DFT results

Q: What does HSEsol give for Al3B2P3As2 in R3m, #160 (+1.5% biaxial strain in the (0001) plane)?
A: The mean atomic volume is 17.8 A^3/atom.

Task: estimate the HSE06 result for RuNi3Al4 in P4/mmm, #123.
Answer: mean atomic volume 12.2 A^3/atom

Q: What does PBEsol give for AgBO2 in C2/m?
A: The mean atomic volume is 12.3 A^3/atom.

Q: What does HSE06 give for SrAgLiGe2 in I-4m2, #119?
A: The mean atomic volume is 21.3 A^3/atom.

Q: What does HISS give for Hf3Pb in Pm-3m, #221?
A: The mean atomic volume is 22.3 A^3/atom.

Q: What does LC-ωPBE give for Pb5SnS4Se2 in P-3m1, #164 (+2.4% biaxial strain in the (11-20) plane)?
A: The mean atomic volume is 27.5 A^3/atom.

Task: estimate the r2SCAN+SOC result for TiSi5C6 in P3m1, #156.
Answer: mean atomic volume 10.8 A^3/atom

Task: estimate the AM05 result for Ba2Mg2P2O in I4/mmm, #139.
Answer: mean atomic volume 22.0 A^3/atom

Q: What does HSE06 give for diindium sulfide (In2S) in P-3m1, #164?
A: The mean atomic volume is 26.3 A^3/atom.

Q: What does HSE06 give for ordered MgS0.6Se0.4 in Cm, #8?
A: The mean atomic volume is 24.1 A^3/atom.

Task: estimate the SOGGA result for Au5Cu in P4/mmm, #123.
Answer: mean atomic volume 15.8 A^3/atom

Q: What does rigid-ion Morse (force field) give for magnesium aluminium oxide spinel in Fd-3m, #227 (-1.2% uniaxial strain along [111])?
A: The mean atomic volume is 9.3 A^3/atom.
As measured, unstrained MgAl2O4 (Fd-3m) has a volume of 9.45 Å³/atom (diffraction).